rhombohedral ordered In<sub>0.5</sub>Ga<sub>0.5</sub>S<sub>0.5</sub>Se<sub>0.5</sub> (space group R3m, #160) | PBE+D3(BJ) | a-axis lattice constant 3.820 angstrom | unit cell dimension c 23.98 angstrom
rock-salt SrO (space group Fm-3m) | DFT (r2SCAN) | a-axis lattice constant 5.169 angstrom [experiment: a = 5.16 Å (diffraction)]
rock-salt hafnium carbide (space group Fm-3m, #225) | DFT-PBEsol | a-axis lattice constant 4.605 angstrom | ρ 12.96 g cm⁻³ | mean distance to the closest neighbouring atom 2.303 angstrom | separation of the closest pair of atoms 2.303 angstrom [experiment: a = 4.639 Å (NaCl type), density = 12.7 g/cm³ (cubic)]
monoclinic ordered GeS<sub>0.5</sub>Te<sub>0.5</sub> (space group Cm, #8), phosphorus incorporated on the sulfur sublattice, under -2% of biaxial strain in the (100) plane ({0001} on the underlying hexagonal axes), 1 in 9 | DFT-PBEsol | a-axis lattice constant 7.265 angstrom | b-axis length 3.902 angstrom | unit cell dimension c 6.664 angstrom | avg. dopant–NN distance (3 neighbors) 2.499 angstrom | per-atom volume change ΔV/V<sub>0</sub> 0.240 %
orthorhombic HfTa<sub>2</sub>Si<sub>6</sub> (space group C222, #21) | DFT (r2SCAN) | a-axis lattice constant 4.846 angstrom | b-axis length 8.334 angstrom | unit cell dimension c 6.637 angstrom
hexagonal ScTlS<sub>2</sub> (space group P6<sub>3</sub>/mmc, #194) | DFT (r2SCAN) | a-axis lattice constant 3.785 angstrom | unit cell dimension c 14.96 angstrom [experiment: a = 3.761, c = 14.942 Å (powder)]
monoclinic InGa<sub>2</sub>P<sub>3</sub> (space group Cm, #8), arsenic incorporated on the phosphorus sublattice (next to 3 Ga and 1 In), under -3.6% of biaxial strain in the (11-20) plane ({110} on the underlying cubic axes), 1 in 12 | DFT-PBE | a-axis lattice constant 6.677 angstrom | b-axis length 4.122 angstrom | unit cell dimension c 9.479 angstrom | avg. dopant–NN distance (4 neighbors) 2.489 angstrom | per-atom volume change ΔV/V<sub>0</sub> 0.608 %
rhombohedral ordered AlP<sub>0.4</sub>As<sub>0.6</sub> (space group R3m, #160), tin incorporated on the arsenic sublattice (site 1 of 3), 1 in 9 | DFT (r2SCAN) | a-axis lattice constant 3.965 angstrom | unit cell dimension c 49.13 angstrom | avg. dopant–NN distance (4 neighbors) 2.600 angstrom | per-atom volume change ΔV/V<sub>0</sub> 1.919 %